According to r2SCAN, the (11-20) surface of ZrTi2 [P-6m2] (11.7 Å film) has a mean distance to the nearest neighbour of 2.770 Å, a distance between the film's outermost nuclei of 9.638 Å and a shortest distance between two atoms of 2.637 Å. At the PBE+D3(BJ) level, a sheet of AlCl3 [C2/m] (2 layers) shows a cleavage energy of 0.2 J/m2. At the PBE level, 3C-SiC shows a longitudinal speed of sound in a polycrystal of 12.07 km/s, a transverse speed of sound in a polycrystal of 7.679 km/s and an elastic Debye temperature of 1148 K. In experiments on it, the longitudinal speed of sound is 11.2 km/s (cubic) and the Debye temperature is 1200 K (3C, quoted as acoustic-phonon Debye temperature, approximate). In experiments on SiC (phase not stated), the transverse speed of sound is 7750 m/s, or 7.75 km/s (ceramic, ultrasonic pulse-echo). At the PBE level, the (11-20) surface of TaTiSi2 [No. 166] (film thickness 5.4 Å) shows a surface energy of 1.9 J/m2. At the RPBE level, the (010) surface of In2AlP3 [Imm2] (6.1 Å film) shows an ionization potential of 5.2 eV. According to LDA, a sheet of Sb4S3Te3 [Cm] (2 layers) has an ionization potential of 5.1 eV. According to PBE, a neutral Li vacancy in LiSbTe2 [No. 166] (-1% biaxial strain in the (0001) plane of the ordered structure, 28-atom supercell) has a mean outward shift of the defect site's first shell of neighbours of 0.024 Å and a largest shift of a host atom of 0.098 Å. At the PBE level, Ga4FeAgSe8 [No. 5] shows a density of states within about 0.4 eV of the Fermi level of 0.357 states/eV per atom, a spin polarisation near the Fermi level of -4.48 % and a largest spin moment on one atom of 3.217 μB. According to PET-OMat-S (machine-learned potential), Al6PSb2As3 [No. 6] has a longitudinal speed of sound in a polycrystal of 5.445 km/s, a transverse speed of sound in a polycrystal of 3.090 km/s and an elastic Debye temperature of 349.0 K. According to PBE+D3, Cd2MgO3 [No. 8] has a calculated band gap of 0.5 eV. According to r2SCAN, TiPN3 [No. 38] has a calculated widest gap near the Fermi level of 0.900 eV and a calculated gap between filled and empty levels of 0.900 eV. According to WC, a sheet of Si3H (Cl substituted for the outermost H atoms) has a calculated smallest direct gap of 1.443 eV. According to PBEsol, the (11-20) surface of CdZnS2 [P3m1] (7.9 Å film) has an electron affinity of 4.0 eV. According to r2SCAN, the (11-20) surface of ordered PbSe0.8Te0.2 [No. 166] (film thickness 8.7 Å) has an ionization potential of 4.9 eV. At the LDA level, the (110) surface of AlMn [No. 123] (film thickness 3.9 Å) (remark: doubtful) shows a density of states within about 0.2 eV of the Fermi level of 1.303 states/eV per atom and a spin polarisation near the Fermi level of -49.57 %. At the PBE level, Ru3OsP8 [No. 12] (remark: doubtful: it includes the strain energy of another functional's geometry) shows a formation energy of -0.6 eV/atom. According to PET-OMat-S (machine-learned potential), CaAl2PbSi [P3m1] has a volume of 25 Å³/atom. At the PBE+D3(BJ) level, Sn2Ti2S7Se [No. 8] shows a density of states within about 0.4 eV of the Fermi level of 0.229 states/eV per atom. According to PBE, the (100) surface of RhO2 [No. 136] (film thickness 11.2 Å) has a density of states within about 0.2 eV of the Fermi level of 0.852 states/eV per atom. According to PBE, WGeSi [No. 63] (remark: doubtful: it includes the strain energy of another functional's geometry) has a formation energy of -0.1 eV/atom. At the PBE level, MgSiN2 [P3m1] shows a shear modulus (Hill average) of 81.45 GPa, a Young's modulus (Hill average) of 206.6 GPa, an elastic constant C11 of 284.1 GPa, an elastic constant C12 of 102.6 GPa, an elastic constant C13 of 63.34 GPa and an elastic constant C33 of 309.1 GPa. When MgSiN2 (Pna21) is measured, the shear modulus is 113 GPa (powder) and the Young's modulus is 281 GPa (powder). According to r2SCAN, a (111) film of Ag (approximately 12 Å thick) has a work function of 4.5 eV. At the PBEsol level, the (001) surface of orthorhombic Ni3Ta (film thickness 9.1 Å) shows a work function of 4.6 eV. At the PBE level, the (100) surface of WMo3N2 [Imm2] (6.3 Å film) (remark: doubtful: it includes the strain energy of another functional's geometry) shows a surface energy of 2.1 J/m2.